trigonal InNiAuAg in P3m1 by HISS+SOC => calculated band-gap energy 0.00 eV
orthorhombic Ni$_7$Ti$_2$ in Fmmm by EAM (force field) => lowest zone-center optical phonon frequency (negative if imaginary) 74.17 cm⁻¹
orthorhombic WLa$_2$O$_6$ in Pmn2$_1$ by DFT-r2SCAN => atomic volume 15.1 Å^3/atom [expt.: volume = 15.04 Å³/atom (298 K, diffraction)]
orthorhombic ZrSi$_3$C$_4$ in Amm2 by MACE-MPA-0 (machine-learned potential) => lowest zone-center optical phonon frequency (negative if imaginary) 117.0 cm⁻¹
rhombohedral GaSb$_2$Se in R3m, +3.6% shear strain between [0001] and [11-20] by vdW-DF-cx => D(E) averaged from about 0.2 eV below to about 0.2 eV above E$_F$ 0.413 states/eV per atom, mean carrier speed at the Fermi energy 6.539 10⁵ m/s, strain-induced change in total energy 0.293 meV/atom, shearing stress 0.252 GPa
orthorhombic Al$_4$Pt$_2$NiRh in Imm2, -2.4% uniaxial strain along [010] by DFT-PBEsol => atomic volume 13.4 Å^3/atom
W3Pt in Pm-3n, on the lattice of Cr3Pt by DFT (LDA) => D(E) averaged from about 0.2 eV below to about 0.2 eV above E$_F$ 0.632 states/eV per atom
rhombohedral CB$_4$Cl$_6$O in R3m by rVV10 (remark: doubtful) => directionally averaged hole effective mass (harmonic mean) 5.541 m_e
tetragonal Pt$_2$CoCr in P4/mmm, +4.5% biaxial strain in the (001) plane by HSE12s (remark: doubtful: it relaxed to a cell whose proportions differ from the given one's by over 8%) => atomic volume 14.7 Å^3/atom [expt.: unstrained Pt2CoCr (P4/mmm): volume = 13.66 Å³/atom (diffraction)]
cubic AlRh$_4$Nb in F$\bar{4}$3m, on the lattice of NbCo4Al by PET-OMat-S (machine-learned potential) => K$_0$ 607 GPa
monoclinic Sc$_6$GeTe$_3$Se$_2$ in C2/m by DFT-PBEsol => mean distance d$_{avg}$ of the 6 nearest atoms from the Sc site 2.814 angstrom
Rb2MoWCl12 in R-3m, +1.5% biaxial strain in the (0001) plane by DFT-r2SCAN => a-axis length 9.678 angstrom, length of lattice vector c 17.13 angstrom, ρ 3.141 g cm⁻³, mean nearest-neighbor separation 2.471 angstrom, d$_{min}$(Cl–first shell) 2.316 angstrom, longest Cl–neighbour distance in the first coordination sphere 2.357 angstrom